When AlNaSiO4 (#82) is calculated with r2SCAN meta-GGA, the volume is 13 A^3/atom. Experiment gives AlNaSiO4 (P32) a volume of 13.44 Å³/atom (300 K, diffraction).
When MoSi (#198) is calculated with r2SCAN meta-GGA, the volume is 14 A^3/atom.
When Al2AgNaS4 (#7) is calculated with GGA-PBE, the volume is 23 A^3/atom.
When Na3CaS2O8F (#42) is calculated with HSE06 hybrid DFT, the volume is 13 A^3/atom.